V8O15 (P-1, No. 2) by r2SCAN meta-GGA => volume 9.9 Å³ per atom [measured: volume = 9.90 Å³/atom (diffraction)]